Computed values

We ran DFT-HSE06 on Ag$_2$SiS$_2$Te (Imm2) (remark: doubtful: it includes the strain energy of another functional's geometry) and found that its E$_f$ is -0.36 eV per atom. We ran rev-vdW-DF2 on Rb$_3$Ag$_3$Sb$_2$ (R-3m) and found that its E$_f$ is -0.33 eV per atom. When NaTl$_2$GaF$_6$ (P-3m1) is calculated with PET-MAD-S 1.6 (machine-learned potential), the E$_f$ is -2.57 eV per atom. We ran HSE06+D3(BJ) on ScSb$_3$SeTe$_5$ (Pm) and found that its E$_f$ is -0.50 eV per atom. We ran DFT-PBEsol on Ba$_3$CaIr$_2$Ag$_2$N$_2$ (Fmmm) and found that its E$_f$ is -0.48 eV per atom. We ran DFT-r2SCAN on Zn4SeS3Cl4 (P1) and found that its E$_f$ is -0.91 eV per atom. We ran r²SCAN+SOC on PtPd$_6$Cu (Fm-3m) and found that its E$_f$ is -0.06 eV per atom. When Ca$_2$La$_2$Ru (P4/mmm) is calculated with mBEEF, the E$_f$ is -0.17 eV per atom. We ran DFT-HSE06 on Zn4SSe2Te (R3m) (remark: doubtful: it includes the strain energy of another functional's geometry) and found that its E$_f$ is -0.47 eV per atom. When PdAl2 (I4/mmm) is calculated with PET-OMAD-S (machine-learned potential), the E$_f$ is -0.59 eV per atom. We ran r²SCAN+D3(BJ)-ATM on Hg$_4$ZnSeTe$_4$ (R3m) and found that its E$_f$ is -0.25 eV per atom. We ran PET-OMAD-S (machine-learned potential) on Zr$_2$MgIn (Cmmm) and found that its E$_f$ is -0.19 eV per atom. When ZnY$_2$O$_4$ (Cmcm) is calculated with MACE-MPA-0 (machine-learned potential), the E$_f$ is -2.83 eV per atom. We ran DFT-r2SCAN on AgCd$_2$AlS$_4$ (I-42m) and found that its E$_f$ is -0.88 eV per atom. We ran TM on Rh2PdSi2 (P4/mbm) and found that its E$_f$ is -0.82 eV per atom. When Cs$_2$HgSiSe$_4$ (I-4) is calculated with DFT-HSE06, the E$_f$ is -0.88 eV per atom. We ran MACE-MPA-0 (machine-learned potential) on Sr$_3$Zn$_2$P$_4$ (C2/m) and found that its E$_f$ is -0.86 eV per atom. We ran PET-OMAD-S (machine-learned potential) on La$_2$GaSi$_3$ (Pmm2) and found that its E$_f$ is -0.67 eV per atom. We ran SG4 on Be$_2$CdS$_2$Se (Cmc2$_1$) (remark: doubtful: it includes the strain energy of another functional's geometry) and found that its E$_f$ is -0.79 eV per atom. We ran AM05 on Ni$_3$Ag$_3$Sn$_2$ (P-6m2) and found that its E$_f$ is 0.01 eV per atom. When HfZrWC$_2$ (R3m) is calculated with DFT-HSE06, the E$_f$ is -0.67 eV per atom. We ran MACE-MPA-0 (machine-learned potential) on Ga$_2$Y$_3$N$_5$ (R3m) and found that its E$_f$ is -0.93 eV per atom. In experiments on SiO2 (Cc), the formation enthalpy is -3.135 eV/atom (298.15 K, assessed thermochemical data). We ran DFT-r2SCAN on silicon(IV) oxide (SiO$_2$) (Cc) and found that its E$_f$ is -3.01 eV per atom. When Hf$_2$NbSb (P4/mmm) is calculated with AM05, the E$_f$ is -0.35 eV per atom.